Calculated properties

Within rev-vdW-DF2, La2RuAlO6 [P4/mmm] (at 6 GPa) is found to have a DOS within ~0.2 eV of E_F of 0.348 states/eV per atom, a spin polarisation in the vicinity of the Fermi level of -4.12 % and a maximum atom-resolved spin moment of 0.127 μB.
Within PBE+D3(BJ), 2H-SnS2 [P-3m1] (-3.6% biaxial strain in the (0001) plane, other dimensions held) is found to have a lowest optical phonon frequency at Γ (imaginary shown as negative) of 212.8 1/cm and a direction-averaged optical dielectric constant of 8.282. When unstrained SnS2 (P-3m1) is measured, the electronic permittivity is 7.6 (in the basal plane).
Within GGA-PBE, B1 zinc monoxide ((001)-plane biaxial strain: +1%, cell clamped out of plane) is found to have a total energy per atom referenced to zero strain of 2.300 meV/atom and a mean in-plane stress (negative in compression) of 3.537 GPa.
Co2Al13Cd [Amm2] (biaxial ε_∥ = +0.5%, (001) plane) was studied in GGA-PBE, where its maximum first-shell Co–neighbour separation r_max equals 2.788 Å and its strain along the (001) plane normal equals -0.651 %.
Within GGA-PBEsol, Pb2SnTiO6 [Amm2] (biaxial ε_∥ = -0.5%, (001) plane) is found to have a lattice parameter a of 3.975 Å, a unit-cell parameter b of 7.926 Å, a c of 8.306 Å, a crystal density of 8.592 g/cc, an average nearest-neighbor distance of 2.041 Å and a smallest first-neighbour distance of titanium of 1.787 Å.
Within r2SCAN+D3(BJ), NbW3Se8 [Pmm2] (-3% uniaxial deformation along [100], cell otherwise fixed) is found to have a DOS within ~0.4 eV of E_F of 0.251 states/eV per atom, a total energy per atom referenced to zero strain of 12.46 meV/atom and an axial stress under uniaxial loading (tensile positive) of -6.534 GPa.
CdHgZn3Te5 [Cc] was studied in GGA-PBE, where its ΔE_f equals -0.52 eV/atom.
ZrTiN2 [R-3m] was studied in GGA-PBE, where its ΔE_f equals -1.71 eV/atom.
A15 Nb3Os (uniaxially strained by +1% along [001]) was studied in SevenNet-l3i5 (machine-learned potential), where its V/N equals 17.4 Å3/atom. In the lab, unstrained Nb3Os (Pm-3n) shows a volume of 16.79 Å³/atom (diffraction).
WMoSe4 [Pmma] was studied in r2SCAN+rVV10, where its m_e* equals 0.66 mₑ.
Within GFN1-xTB (tight binding), W2MoS6 [P3m1] (biaxial ε_∥ = +1.5%, (0001) plane) (remark: doubtful: it relaxed to a cell whose proportions differ from the given one's by over 8%) is found to have a total energy per atom referenced to zero strain of 5.260 meV/atom and a mean in-plane stress (negative in compression) of 3.222 GPa.
Within PBE+D3(BJ), Sn3S4Se2 [Cm] (biaxial ε_∥ = -0.75%, (001) plane) is found to have a calculated smallest direct gap of 1.004 eV.
Pd4GeSi3 [Pm] (-1% uniaxial strain along [100]) was studied in MACE-MPA-0 (machine-learned potential), where its V/N equals 15.1 Å3/atom.
Within GGA-PBE, manganese monotelluride [P63/mmc] (at 2 gigapascals) is found to have a net spin moment of 0.00 Bohr magnetons per atom.
Within r²SCAN, DyLaRu6C4 [P6/mmm] (remark: doubtful: the run may have ended in a false, metastable or unconverged electronic or spin state) is found to have a net spin moment of 0.40 Bohr magnetons per atom.
Within rigid-ion Morse (force field), BST 50/50 [Amm2] (remark: doubtful) is found to have a V/N of 12.4 Å3/atom.
Be2Zn2S3Se [P3m1] was studied in GGA-PBEsol, where its ΔE_f equals -0.85 eV/atom.
ZrMoS4 [P-6m2] (biaxial ε_∥ = -1.6%, (0001) plane) was studied in GFN1-xTB (tight binding) (remark: doubtful: it relaxed to a cell whose proportions differ from the given one's by over 8%), where its total energy per atom referenced to zero strain equals 5.607 meV/atom and its mean in-plane stress (negative in compression) equals -2.980 GPa.
ZrPd5 [F-43m] was studied in PET-OMat-S (machine-learned potential), where its shear modulus (VRH average) equals 59.36 GPa, its Young's modulus (Voigt–Reuss–Hill average) equals 158.4 GPa, its second-order elastic constant C11 equals 227.9 GPa, its second-order elastic constant C12 equals 124.4 GPa and its second-order elastic constant C44 equals 65.05 GPa.
GeSi2 [Imma] was studied in GGA-PBEsol, where its V/N equals 21.0 Å3/atom.
Sr2Ti2Sb2OF2 [I4/mmm] (biaxial ε_∥ = +1%, (001) plane) was studied in GGA-PBE, where its DOS within ~0.2 eV of E_F equals 0.406 states/eV per atom, its total energy per atom referenced to zero strain equals 1.672 meV/atom and its mean in-plane stress (negative in compression) equals 1.413 GPa.
AuAlSb4O12 [P2/m] was studied in SevenNet-l3i5 (machine-learned potential) (remark: without LO-TO splitting), where its highest Γ-point phonon frequency equals 645 1/cm.
Within SevenNet-0 (machine-learned potential), Sr2LaTaO6 [Pmm2] is found to have a ΔE_f of -3.02 eV/atom.
Within DFT-LDA, B3 aluminum monophosphide is found to have a shear modulus (VRH average) of 49.35 GPa, a Young's modulus (Voigt–Reuss–Hill average) of 124.9 GPa, a second-order elastic constant C11 of 133.3 GPa, a second-order elastic constant C12 of 66.38 GPa and a second-order elastic constant C44 of 64.01 GPa.
Ta2AsP [Imm2] (uniaxially strained by +1.5% along [100]) was studied in PET-MAD-S 1.6 (machine-learned potential), where its total energy per atom referenced to zero strain equals 2.859 meV/atom and its axial stress under uniaxial loading (tensile positive) equals 3.709 GPa.
Within GGA-PBEsol, Sc3BN4 [Pm] (at 9 gigapascals) is found to have a V/N of 11.2 Å3/atom.
SiC [P63/mmc] was studied in MACE-MPA-0 (machine-learned potential), where its V/N equals 9.1 Å3/atom. Measurements on SiC (R3m) find a volume of 10.34 Å³/atom (diffraction).
Within revPBE+D4, MgS2 [P63/mmc] (remark: doubtful) is found to have a direction-averaged optical dielectric constant of 6.136 and a zero-frequency electronic refractive index (directional average) of 2.477.
Sc3BiO6 [R3] (+1.5% uniaxial strain along [0001]) was studied in GW (G0W0 from PBE), where its calculated band gap equals 4.18 eV.
rocksalt lead monotelluride (biaxial ε_∥ = -0.5%, (110) plane) was studied in GFN1-xTB (tight binding), where its total energy per atom referenced to zero strain equals 0.887 meV/atom and its mean in-plane stress (negative in compression) equals -0.941 GPa.
Within PET-MAD-S 1.6 (machine-learned potential), Pb3Ge5 [P3m1] is found to have a bulk modulus B_0 of 43 GPa.
Ga3Li [Pm-3m] was studied in r²SCAN, where its DOS within ~0.2 eV of E_F equals 0.314 states/eV per atom.